First-principles data

At the GGA-PBEsol level, tetragonal MnIr₂Al₃ (P4/mmm) (under biaxial strain of -1.2% in the (110) plane) shows a cell parameter a of 2.943 Å, a c of 8.862 Å, a density of 11.26 g/cm³, a mean NN distance of 2.521 Å, a shortest Al–neighbor distance in the first coordination shell of 2.494 Å and a longest center-to-vertex distance in the Al coordination polyhedron of 3.025 Å.
According to r²SCAN+rVV10, trigonal SnSi₄C (P3m1) (under biaxial strain of -1% in the (0001) plane) has a cell parameter a of 3.370 Å, a c of 21.71 Å, a density of 3.781 g/cm³, a mean NN distance of 2.173 Å, a shortest Sn–neighbor distance in the first coordination shell of 2.332 Å and a longest center-to-vertex distance in the Sn coordination polyhedron of 2.654 Å.
According to r²SCAN, ZrNbGa (I4/mmm) (+2% uniaxial strain along [110]) has a cell parameter a of 3.890 Å, a c of 15.15 Å, a density of 7.356 g/cm³, a mean NN distance of 2.771 Å, a shortest Nb–neighbor distance in the first coordination shell of 2.720 Å and a longest center-to-vertex distance in the Nb coordination polyhedron of 2.818 Å.
In the lab, CdO (Fm-3m) shows a = 4.695 Å (298 K) and a density of 8.15 g/cm³ (293 K, crystalline). According to r²SCAN, rock-salt CdO has a cell parameter a of 4.724 Å, a density of 8.088 g/cm³, a mean NN distance of 2.362 Å, a shortest O–neighbor distance in the first coordination shell of 2.362 Å and a longest center-to-vertex distance in the O coordination polyhedron of 2.362 Å.
According to GGA-PBEsol, Fe2Ni9Cu (P4/mmm) has a cell parameter a of 3.484 Å, a c of 10.46 Å, a density of 9.203 g/cm³ and a mean NN distance of 2.445 Å.
At the r²SCAN+rVV10 level, triclinic WSn₂S₄Se₂ (P-1) (ordered variant in C2/m) shows a cell parameter a of 3.555 Å, a lattice parameter b of 7.057 Å, a c of 8.702 Å, a density of 5.689 g/cm³ and a mean NN distance of 2.505 Å.
At the GGA-PBEsol level, orthorhombic Mg₂MnSe₃ (Imm2) (parallel spins) shows a cell parameter a of 4.180 Å, a lattice parameter b of 12.47 Å, a c of 5.871 Å, a density of 3.694 g/cm³ and a mean NN distance of 2.525 Å.
As measured, RbAuF4 (KBrF4 type, I4/mcm) at ambient pressure has a density of 5.25 g/cm³ (powder, X-ray density). According to r²SCAN, tetragonal RbAuF₄ (P4/mmm) (under 2.5 GPa pressure) has a cell parameter a of 4.202 Å, a c of 6.250 Å, a density of 5.394 g/cm³, a mean NN distance of 2.218 Å, a longest center-to-vertex distance in the Au coordination polyhedron of 2.101 Å and a relative volume change of -4.470 %.
According to GGA-PBEsol, cubic Eu₂AuGe (Fm-3m) has a cell parameter a of 7.287 Å, a density of 9.847 g/cm³, a mean NN distance of 3.155 Å, a shortest Eu–neighbor distance in the first coordination shell of 3.155 Å and a longest center-to-vertex distance in the Eu coordination polyhedron of 3.155 Å.
According to r²SCAN, tetragonal Ba₂AuAg₃Ge₄ (P-4m2) has a cell parameter a of 4.623 Å, a c of 10.77 Å, a density of 7.830 g/cm³, a mean NN distance of 2.849 Å, a shortest Au–neighbor distance in the first coordination shell of 2.676 Å and a longest center-to-vertex distance in the Au coordination polyhedron of 2.676 Å.
In experiments on C52H32N6 (P-1), a = 8.654, b = 8.868, c = 14.316 Å (single crystal, 295 K, single-crystal X-ray diffraction, on the paper's own axes). At the HSE06+D3 level, triclinic C₅₂H₃₂N₆ (P-1) (under 0.5 GPa pressure) shows a cell parameter a of 8.310 Å, a lattice parameter b of 8.586 Å, a c of 14.35 Å, a density of 1.379 g/cm³, a mean NN distance of 1.162 Å and a shortest C–neighbor distance in the first coordination shell of 1.078 Å.
Measurements on MgY2Cu2 (P4/mbm) find a = 7.627, c = 3.741 Å (X-ray diffraction). At the r²SCAN level, MgY2Cu2 (P4/mbm) shows a cell parameter a of 7.658 Å, a c of 3.675 Å, a density of 5.072 g/cm³ and a mean NN distance of 2.827 Å.